Simulation summary

[HSE06] wurtzite-derived orthorhombic ZnSnN2 [#33]: calculated direct gap Eg^dir = 1.33 eV
[HSE06] AgMg2AlTe4 [#121]: calculated direct gap Eg^dir = 2.63 eV
[HSE06] SiAs4Se8 [#216]: calculated direct gap Eg^dir = 1.75 eV
[HSE06] Sc2ZrO5 [#62]: calculated direct gap Eg^dir = 4.93 eV, calculated Eg^SOC = 4.93 eV, calculated density = 4.45 g/cm3, formation energy ΔEcp relative to the most competing phases = 147 meV atom⁻¹
[HSE06] Ag2InGaTe4 [#82]: calculated direct gap Eg^dir = 1.08 eV, calculated Eg^SOC = 0.85 eV; vs experiment: AgGa0.5In0.5Te2 (alloy, I-42d): band gap 1.16 eV (film, 295 K, optical absorption edge)
[HSE06+D3] HgCdTeSe [#160]: calculated direct gap Eg^dir = 0.48 eV, calculated density = 7.05 g/cm3, formation energy ΔEcp relative to the most competing phases = 39 meV atom⁻¹
[HSE06] Sn3S2Br2 [#12]: calculated direct gap Eg^dir = 1.72 eV
[HSE06] Nd2MgSnO6 [#14] (remark: 4f levels left out): calculated direct gap Eg^dir = 6.00 eV, calculated Eg^SOC = 5.90 eV
[HSE06] rocksalt KCl: calculated direct gap Eg^dir = 6.60 eV; vs experiment: band gap 8.5 eV (rock-salt, approximate)
[HSE06] Cs2SnTe5 [#140]: calculated direct gap Eg^dir = 1.16 eV
[HSE06] protoenstatite (MgSiO3): calculated direct gap Eg^dir = 6.63 eV; vs experiment: MgSiO3 (enstatite, Pbca): band gap 8.8 eV (300 K, normal-incidence specular reflectance)
[HSE06] Gd2ZrO5 [#14]: calculated direct gap Eg^dir = 5.53 eV, calculated density = 7.30 g/cm3, formation energy ΔEcp relative to the most competing phases = 39 meV atom⁻¹
[HSE06] Cd3BeSe4 [#215]: calculated direct gap Eg^dir = 2.07 eV, calculated Eg^SOC = 1.94 eV
[HSE06] spinel Y2CdTe4 [#227]: calculated direct gap Eg^dir = 0.70 eV, calculated Eg^SOC = 0.38 eV
[r²SCAN+U] α-MnMoO4-type CrVO4 [#12]: calculated direct gap Eg^dir = 2.44 eV
[HSE06] normal spinel MgAl2O4: calculated direct gap Eg^dir = 7.19 eV